{"formula": "Mg2WMoO6", "sg": "R3", "xc": "hybrid DFT (HSE06)", "maximum site-projected spin moment [Bohr magnetons]": 2.385}
{"formula": "Sb13SeTe21", "sg": "R3", "xc": "DFT-LDA", "remark": "doubtful: the moment doesn't fit the electron count, so bands are partly filled on this k-mesh", "maximum site-projected spin moment [Bohr magnetons]": 0.081}
{"formula": "NiMnF6", "sg": "R-3", "xc": "DFT (r2SCAN)", "maximum site-projected spin moment [Bohr magnetons]": 2.651}
{"formula": "SrSiO3", "sg": "Pm-3m", "case": "Mo substituting for Si, 1 in 8", "xc": "mBEEF", "remark": "doubtful: differences from other cells or methods may come from unequal k-meshes, smearings or other settings", "maximum site-projected spin moment [Bohr magnetons]": 1.658}
{"formula": "NaPrO2", "sg": "I41/amd", "xc": "r2SCAN-L", "maximum site-projected spin moment [Bohr magnetons]": 1.902}
{"formula": "MnSrTeO6(11-20) slab", "sg": "P312", "case": "10.2 Å film", "xc": "r2SCAN+rVV10", "maximum site-projected spin moment [Bohr magnetons]": 2.602}
{"formula": "Mn3Cd2O8", "sg": "C2/m", "xc": "hybrid DFT (HSE06)", "remark": "not the ground state", "maximum site-projected spin moment [Bohr magnetons]": 2.787}
{"formula": "SmNaTe2(11-20) slab", "sg": "R-3m", "case": "4.5 Å film", "xc": "hybrid DFT (HSE06)", "maximum site-projected spin moment [Bohr magnetons]": 5.204}
{"formula": "Ni6Fe5Ge", "sg": "Immm", "xc": "hybrid DFT (HSE06)", "remark": "doubtful: the cells may be in different spin or electronic states, so their differences needn't come from the stated change", "maximum site-projected spin moment [Bohr magnetons]": 3.353}
{"formula": "Ru2Co2NiAl5", "case": "(11-20) film, about 8 Å thick (on the ordered crystal's own axes), with Si for the outermost Al", "xc": "DFT (r2SCAN)", "remark": "doubtful", "maximum site-projected spin moment [Bohr magnetons]": 1.025}
{"formula": "Sn4VS5Se5", "sg": "P3m1", "xc": "HSEsol", "maximum site-projected spin moment [Bohr magnetons]": 1.391}
{"formula": "NbFeSr2O6(010) slab", "sg": "P21/c", "case": "8.3 Å film", "xc": "DFT (r2SCAN)", "remark": "not the ground state", "maximum site-projected spin moment [Bohr magnetons]": 4.045}
{"formula": "CuRb2Cl2Br2(110) slab", "sg": "Cmce", "case": "9.8 Å film", "xc": "hybrid DFT (HSE06)", "maximum site-projected spin moment [Bohr magnetons]": 0.545}
{"formula": "trirutile-type Bi2MgO6", "case": "Au(Mg), 1 in 4", "xc": "MS-PBEl", "maximum site-projected spin moment [Bohr magnetons]": 0.404}
{"formula": "AlFeNaH6", "sg": "P312", "case": "F(i)⁰, 72-atom cell", "xc": "DFT (r2SCAN)", "remark": "doubtful: the cell's symmetry or starting geometry may have kept it from a lower structure", "maximum site-projected spin moment [Bohr magnetons]": 0.150}
{"formula": "RbCl", "sg": "R3m", "case": "S(Cl) (site 2 of 2), 25% S", "xc": "LAK", "remark": "doubtful: differences from other cells or methods may come from unequal k-meshes, smearings or other settings", "maximum site-projected spin moment [Bohr magnetons]": 0.601}
{"formula": "MoTlOI4", "sg": "P1", "xc": "DFT (r2SCAN)", "remark": "not the ground state", "maximum site-projected spin moment [Bohr magnetons]": 0.473}
{"formula": "LiHfPtAl", "sg": "F-43m", "case": "Cd substituting for Al, 1 in 8", "xc": "DFT (r2SCAN)", "maximum site-projected spin moment [Bohr magnetons]": 0.097}
{"formula": "Ba2LaRuO6", "sg": "R-3", "xc": "MGGAC", "remark": "not the ground state", "maximum site-projected spin moment [Bohr magnetons]": 2.246, "measured": "Ba2LaRuO6 (P-1): ordered moment = 1.96 μB (powder, for Ru, neutron diffraction)"}
{"formula": "FeLa2LiO6", "sg": "R-3", "xc": "LDA+U", "remark": "not the ground state", "maximum site-projected spin moment [Bohr magnetons]": 2.728}
{"formula": "Tl2ReBr6", "sg": "C2/m", "case": "sheet, 1 layer", "xc": "r2SCAN+rVV10+SOC", "remark": "not the ground state", "maximum site-projected spin moment [Bohr magnetons]": 2.409, "maximum on-site orbital magnetic moment (absolute value) [Bohr magnetons]": 0.016}
{"formula": "ordered Hf0.5Ti0.5S2", "sg": "P21/m", "case": "V(S)⁰ (next to 3 Ti), 36-atom cell", "xc": "r2SCAN+D3(BJ)", "maximum site-projected spin moment [Bohr magnetons]": 0.511}
{"formula": "Na2US3", "sg": "C2/m", "xc": "rVV10", "maximum site-projected spin moment [Bohr magnetons]": 1.816}
{"formula": "CoCaSb2", "case": "film, in (101) orientation,, about 8 Å thick (on the ordered crystal's own axes)", "xc": "TASK", "remark": "doubtful", "maximum site-projected spin moment [Bohr magnetons]": 1.501}